Computed values

crystal	space group	case	observed	theory	remark	calculated band gap Eg [eV]
orthorhombic copper germanate	-	-	optical gap = 3.5 eV (roughly, at an unstated temperature, from the absorption edge)	HSE06+D3(BJ)	not the ground state	3.42
AuSbSe2	R-3m	keeping the AuIrSe2 lattice	-	r2SCAN meta-GGA	-	0.16
SrCaPt2Ga	Imm2	-	-	rev-vdW-DF2	-	0.00
GeSi5C6	P31m	-	-	HSE06 hybrid DFT	-	3.23
MgZn2C3N6	C2/m	-	-	DD-RSH-CAM	-	4.97
Ca2CdTe3	P-3m1	-	-	HSE06 hybrid DFT	-	1.83
ordered MgS0.25Te0.75	Cm	-	-	sX-LDA	-	2.20
Zr3Ga	Pm-3m	on the lattice of Zr3Sn	-	HSE06 hybrid DFT	-	0.00
Hf3Ni6Zn2Ga	Immm	-	-	DFT-LDA	-	0.00
CsRbK2BeAs2	R3m	-	-	B1WC	-	1.57
AgCuCdSnSeS3	P1	-	-	HISS	-	1.69
1T-tin disulfide	-	-	band gap = 2.48 eV (2H polytype, hexagonal layered, single crystal, 0 K, FTIR optical absorption)	HSE12s	-	2.34